Simulation summary

Q: What does HSE06 give for GeSc2SeTe3 in Imm2, orthorhombic?
A: The calculated E_gap is 0.8 eV.

Task: estimate the GW (G₀W₀@PBE) result for SiGe in I-4m2 (+1% uniaxial strain along [110]).
Answer: calculated E_gap 0.9 eV
As measured, Si0.5Ge0.5 (alloy, amorphous) has an optical gap of 1.45 eV (film, hydrogenated a-Si,Ge:H, about 50 at.% Ge, glow discharge, Tauc plot).

Task: estimate the optB88-vdW result for C15 ZrZn2 in Fd-3m, cubic (at 7.5 GPa).
Answer: calculated E_gap 0.0 eV
As measured, ZrZn2 (cubic Laves, MgCu2 type, Fd-3m) at ambient pressure has a band gap of 0 eV (a metal, no gap).

Q: What does rVV10 give for AuVO2 in R-3m?
A: The calculated E_gap is 0.0 eV.

Task: estimate the HSE06 result for SrGaSb in R3, rhombohedral.
Answer: calculated E_gap 0.0 eV

Task: estimate the HSE06@PBE result for α-quartz GeO2 (uniaxial strain ∥ [1-100]: +0.75%).
Answer: calculated E_gap 5.3 eV
When unstrained GeO2 (hexagonal, quartz type, P3121) is measured, the band gap is 6.6 eV.

Q: What does PBEsol give for ScAlO3 in C2/m, monoclinic (+4.5% (001) biaxial strain)?
A: The calculated E_gap is 3.9 eV.

Q: What does LDA give for YBr3 in C2/m, monoclinic (lattice parameters set to YCl3 values)?
A: The calculated E_gap is 2.6 eV.

Q: What does PBEsol give for ordered SnSe0.5Te0.5 in P4/mmm, tetragonal (at 1.5 GPa)?
A: The calculated E_gap is 0.0 eV.

Q: What does PBE give for wolframite-type ScNbO4?
A: The calculated E_gap is 3.5 eV.
Experimentally, ScNbO4 (P2/c) has a band gap of 4.8 eV (monoclinic wolframite-type, powder, UV-vis diffuse reflectance).

Q: What does PBE+D3(BJ) give for ZnO in P6_3/mmc, hexagonal?
A: The calculated E_gap is 0.7 eV.
Measurements on ZnO (wurtzite, P63mc) find a band gap of 3.37 eV.

Task: estimate the PBEsol result for NbZrSi2O8 in I-4m2 (+3% biaxial strain in the (110) plane, other dimensions held).
Answer: calculated E_gap 0.0 eV

Task: estimate the PBE result for LiBiS2 in P4/mmm, tetragonal.
Answer: calculated E_gap 0.0 eV

Q: What does rev-vdW-DF2 give for SnGeS4 in P-3m1 (+2.25% shear strain between [11-20] and [0001])?
A: The calculated E_gap is 0.5 eV.

Q: What does HSE06@PBE give for SrPbAsBr in Pmm2?
A: The calculated E_gap is 0.8 eV.

Q: What does PBE give for Sn2AsI in R-3m, rhombohedral?
A: The calculated E_gap is 0.0 eV.

Task: estimate the HSE06@PBE result for BaPbHf2O6 in I4mm, tetragonal.
Answer: calculated E_gap 4.8 eV

Task: estimate the PBE result for ordered RuGe0.25Si0.75 in R3, rhombohedral.
Answer: calculated E_gap 0.2 eV

Q: What does PBE give for ZnSe?
A: The calculated E_gap is 1.2 eV.
Experiment gives it a band gap of 2.7 eV (p-type).

Q: What does HSE06@PBE give for ordered CdSe0.5Te0.5 in P3m1, trigonal (at 4 GPa)?
A: The calculated E_gap is 1.1 eV.

Q: What does vdW-DF give for CoPtNi2 in R-3m, rhombohedral?
A: The calculated E_gap is 0.0 eV.

Q: What does HSE06@PBE give for ordered GaTe0.25Se0.75 in P3m1, trigonal (uniaxial strain ∥ [11-20]: +1.5%) (remark: doubtful: the step to a band edge, which was taken from another method's bands, may not hold here)?
A: The calculated E_gap is 0.6 eV.

Q: What does HSE06@PBE give for SnSi3O8 in Immm (-3% biaxial strain in the (001) plane, other dimensions held)?
A: The calculated E_gap is 6.2 eV.

Q: What does r2SCAN give for Ba2PdO3 in Immm, orthorhombic (+1.5% (001) biaxial strain)?
A: The calculated E_gap is 0.2 eV.